1. Sb2S3 (space group C2/m), under uniaxial strain of -1.5% in the [100] direction: revPBE+D3(BJ) (remark: doubtful: the k-points may have missed a band edge, or a crossing of bands) directional harmonic mean hole mass ⟨1/m_h*⟩⁻¹ 0.405 mₑ
2. MgMnSe2 (space group Cm): DFT-PBE directional harmonic mean hole mass ⟨1/m_h*⟩⁻¹ 0.446 mₑ, highest spin magnetic moment among all atomic sites 4.347 Bohr magnetons
3. RbYCdN2 (space group P222), (100) in-plane biaxial strain of +2.4%: DFT-PBEsol (remark: doubtful: the gap is so narrow that the bands may be inverted) directional harmonic mean hole mass ⟨1/m_h*⟩⁻¹ 2.719 mₑ
4. In3Al2P3As2 (space group Cm), (001) in-plane biaxial strain of -1.5%: DFT-PBEsol directional harmonic mean hole mass ⟨1/m_h*⟩⁻¹ 0.344 mₑ, strain energy 4.047 meV/atom, half-trace of the in-plane stress tensor (compression negative) -1.779 GPa
5. CdZn6O7 (space group Imm2): DFT (LDA) directional harmonic mean hole mass ⟨1/m_h*⟩⁻¹ 0.225 mₑ
6. TiO2 (space group Pbcn), with the lattice vectors of GeO2: DFT-PBEsol directional harmonic mean hole mass ⟨1/m_h*⟩⁻¹ 0.907 mₑ, modulus of rigidity (Hill average) 93.59 GPa, Young's modulus E in the Hill approximation 255.3 GPa, ν_H 0.364, longitudinal wave speed c_L in a polycrystal 9.554 km s⁻¹ [measured: unstrained TiO2 (P42/mnm): Poisson's ratio = 0.28 (296 K, purity 99.6%, sample density 4.01 g/cm3); unstrained TiO2 (anatase, I41/amd): hole mass = 0.8 m_e; unstrained TiO2 (phase not stated): shear modulus = 110 GPa (typical, dense ceramic), Young's modulus = 280 GPa (typical, dense ceramic); unstrained TiO2 (rutile, P42/mnm): longitudinal speed of sound = 9400 m/s (average value)]
7. zinc-blende AlAs (space group F-43m), +0.8% biaxial strain in the (110) plane: DFT-PBE directional harmonic mean hole mass ⟨1/m_h*⟩⁻¹ 0.220 mₑ, strain energy 1.296 meV/atom, half-trace of the in-plane stress tensor (compression negative) 1.123 GPa
8. rutile CoF2: DFT-PBE (remark: not the ground state) directional harmonic mean hole mass ⟨1/m_h*⟩⁻¹ 4.037 mₑ, highest spin magnetic moment among all atomic sites 2.643 Bohr magnetons [measured: ordered moment = 2.57 μB (for Co, at a low temperature)]
9. ordered Sn0.5Si0.5O2 (space group P2), under uniaxial strain of +1% in the [010] direction: DFT-PBEsol directional harmonic mean hole mass ⟨1/m_h*⟩⁻¹ 5.146 mₑ, strain energy 0.007 meV/atom, σ (uniaxial, tension positive) 0.321 GPa
10. ordered Hf0.25Ti0.75O2 (space group C222), under uniaxial strain of +2.4% in the [010] direction: DFT-PBE (remark: doubtful) directional harmonic mean hole mass ⟨1/m_h*⟩⁻¹ 2.917 mₑ
11. Na2HfMoO6 (space group R3): DFT-PBEsol (remark: doubtful) directional harmonic mean hole mass ⟨1/m_h*⟩⁻¹ 4.243 mₑ
12. NaBrF (space group I4/mmm): DFT (LDA) directional harmonic mean hole mass ⟨1/m_h*⟩⁻¹ 1.014 mₑ